DFT results

PBEsol gives ordered Hg0.75Cd0.25Se (space group R3m, #160) a lowest optical phonon frequency at Γ (imaginary shown as negative) of 19.41 cm^-1.
In the lab, unstrained GeO2 (rutile, P42/mnm) shows a band gap of 4.68 eV (10 K, optical absorption). revM06 predicts that alpha-cristobalite GeO2 (space group P41212) (-1.5% biaxial strain in the (100) plane) has a theoretical min. direct gap of 7.640 eV.
HSE06 predicts that Cd1 Hg1 Mg4 S6 (space group P3m1, #156) has a theoretical min. direct gap of 2.134 eV.
LDA (VWN) gives Ga1 Mg1 Rh1 Ti1 (space group F-43m, #216) a theoretical min. direct gap of 1.247 eV.